With r2SCAN, of the electrons alone, at long wavelengths, we obtain for chalcopyrite CuInS2 (space group I-42d) a n of 3.035 and an optical anisotropy Δn of 0.045. Experimentally, it has a refractive index of 2.6 (chalcopyrite) and a size of the birefringence of 0.0082 (ne < no).

With a Pourbaix diagram (r2SCAN, with tabulated energies of ions and oxides), we obtain for La2W3O12 (space group C2/c) (pH: 7) an aqueous decomposition free energy ΔG_pbx at 1.23 V and pH 7 of 0.02 eV/atom, a dissolved plus gaseous atom fraction on an O- and H-free basis (pH = 7, E = 1.23 V) of 100 % and a volume of O-bearing solid corrosion products normalized to the volume of material consumed (pH 7, 1.23 V) of 0.0.